First-principles data

hafnium silicate (HfSiO₄) (C2/m) by HSEsol → computed smallest direct gap 6.525 eV
ordered Ge₀.₅Si₀.₅O₂ (C2), uniaxially strained by -0.75% along [100] by PET-MAD-S 1.6 (machine-learned potential) → E_strain 0.170 meV per atom, uniaxial tensile stress (negative in compression) -0.465 GPa
Au₃CuSn₄ (P2/m), uniaxially strained by -1% along [001] by LDA → near-Fermi-level density of states (DOS, window half-width ≈ 0.2 eV) 0.320 states/eV per atom, E_strain 0.366 meV per atom, uniaxial tensile stress (negative in compression) -0.691 GPa
wurtzite ZnS (P63mc) by PBEsol → conduction-band effective mass 0.17 m0 [expt.: electron mass = 0.28 m_e (experimental value quoted from Madelung's 1992 compilation)]
zinc-blende aluminum phosphide (F4̄3m), -1.6% isotropic strain within the (111) plane by HSE06 → computed smallest direct gap 4.103 eV [expt.: unstrained AlP (F-43m): smallest direct gap = 3.62 eV (experimental value from Madelung's handbook)]
gamma′-WCo₃ by LDA → net magnetization 0.0 Bohr magnetons per atom
arsenopyrite (iron arsenic sulfide), [100]–[010] shear strain: +2.25% by PBEsol (remark: doubtful) → conduction-band effective mass 2.82 m0
Mn₅Au₄Cu (Imma) by PBE → cell volume per atom 16 Å³/atom
tungsten disilicide (WSi₂) (P4/mmm) by PET-OMat-S (machine-learned potential) → lowest zone-center optical phonon frequency (negative if imaginary) 200.0 cm^-1
HfAlN (P31m) by PBE → cell volume per atom 13 Å³/atom
magnesium tin nitride (MgSnN₂) (I4̄2d) by PBE → Debye temperature from elastic constants 474.6 K
MgZnSSe (P3m1) by vdW-DF-cx → lowest zone-center optical phonon frequency (negative if imaginary) 71.87 cm^-1
Ba₂TiPbO₆ (Amm2), +3% isotropic strain within the (001) plane by HSEsol → computed band gap Eg 1.2 eV
MgN₂O₆ (Pa3̄) by SevenNet-l3i5 (machine-learned potential) → cell volume per atom 13 Å³/atom
zinc-blende InP (F-43m) by LDA (remark: doubtful) → static relative permittivity 15 [expt.: static permittivity = 12.61 (zincblende, from oscillator fit, infrared reflectance)]
ordered HgSe₀.₂₅Te₀.₇₅ (R3m), uniaxial strain ∥ [0001]: +1%, transverse dimensions constant by AM05 → E_strain 0.661 meV per atom, uniaxial tensile stress (negative in compression) 0.698 GPa